Simulation summary

DFT (r2SCAN) predicts that GaMo3C (space group Pm-3m) has a formation energy per atom of 0.11 eV per atom. r²SCAN+rVV10 predicts that Ag2SeO4 (space group Fddd) has a formation energy per atom of -0.57 eV per atom. In experiments on it, the formation enthalpy is -396 kJ/mol (298.15 K). DFT (r2SCAN) gives MnThH3 (space group P4/mmm) a formation energy per atom of -0.18 eV per atom. DFT (PBE) predicts that CoWHf2B4 (space group Immm) has a formation energy per atom of -0.44 eV per atom. r²SCAN+rVV10 predicts that bunsenite (NiO) has a formation energy per atom of -1.21 eV per atom. When it is measured, the formation enthalpy is -239.7 kJ/mol (298 K, Kubaschewski thermochemical tables). DFT (r2SCAN) gives Cr2CuSe3Br (space group Ima2) a formation energy per atom of -0.76 eV per atom. DFT (r2SCAN) gives Ru3ZnP2 (space group P-4m2) a formation energy per atom of -0.35 eV per atom. DFT (r2SCAN) gives LaOS (space group Cmce) a formation energy per atom of -2.90 eV per atom.